## Ba3ZnSe4 (R-3c), +0.8% uniaxial strain along [0001]
B1WC results
calculated electronic band gap: 2.69 eV

## Ta2TiMoSi4 (Pmm2), -0.5% uniaxial strain along [010]
HSE06 results
calculated electronic band gap: 0.00 eV

## RbCaF3 (Pm-3m)
HSE06 results
calculated electronic band gap: 8.65 eV
experiment: band gap = 10.8 eV (perovskite, impurity luminescence excitation spectrum)

## BaAg2GeSe3S (Cm), -1.5% biaxial strain in the (010) plane
r2SCAN results
calculated electronic band gap: 0.51 eV

## Sn3O4 (P21/c), +1.5% uniaxial strain along [001], other dimensions held
HSE06 results
calculated electronic band gap: 2.49 eV
experiment: Sn3O4 (P21/c): band gap = 2.61 eV (nanostructure, diffuse reflectance)

## AgZn5 (Cmmm), -2.4% biaxial strain in the (001) plane
vdW-DF-cx results
calculated electronic band gap: 0.00 eV

## Cd2CuC10N4O8H14Cl4 (P-1)
PBEsol+SOC results
calculated electronic band gap: 0.99 eV

## Zn3CrO6 (R3)
HSE06 results
calculated electronic band gap: 1.55 eV

## H2TaNbO6 (R3)
PBEsol+DMFT results
calculated electronic band gap: 3.65 eV

## Mg3Cu2Zn2P4 (P-3m1), -2.4% uniaxial strain along [11-20], other dimensions held
r2SCAN results
calculated electronic band gap: 0.00 eV

## BiScS₃ (R3c, #161)
HSE06 results
calculated electronic band gap: 2.47 eV

## In₂Sc₂Al₃N₇ (I4/mmm, #139), +1.5% biaxial strain in the (001) plane, other dimensions held
HSE06 results
calculated electronic band gap: 1.80 eV